Within r2SCAN, a (10-1) slab of RuGaCa2O6 (space group P21/c) (terminated by 2 O, with O beneath) is found to have a mean tensile surface stress (τ11 + τ22)/2 of 1.6 N/m.
Within r2SCAN+rVV10, neutral V_{O} in alpha-iodic acid (Wyckoff 4a, (x, y, z) = (0.07, 0.97, 0.26), O-rich chemical potentials) is found to have an E_f of 1.51 eV.
A (100) slab of In4CuPt (space group P4/mmm) (PtIn2-terminated, with CuIn2 beneath and, on the other side, CuIn2-terminated, with PtIn2 beneath) was studied in r2SCAN, where its γ_avg equals 0.92 J m-2 and its mean tensile surface stress τ (in-plane average) equals 1.0 N/m.
Sc2S3 (space group Fddd) was studied in r2SCAN, where its dNN(Sc–S) equals 2.56 Å.
A random alloy of Ge0.5Si0.5 (space group Fd-3m) was studied in HSE06, where its band gap from the valence band maximum to the conduction band edge at L equals 1.44 eV.
BaZrN2 (space group P4/nmm) was studied in r2SCAN, where its calculated bandgap energy equals 1.47 eV. As measured, it has a band gap of 1.97 eV (polycrystal, optical absorption edge).
A (110) slab of PtBi3O7 (space group C2221) (terminated by 2 Bi, with 2 O beneath) was studied in r2SCAN, where its surface energy γ equals 0.71 J m-2.
The (010) surface of YNiIn2 (space group Cmcm) (ending in Y over 2 In) was studied in r2SCAN, where its surface energy γ equals 1.11 J m-2.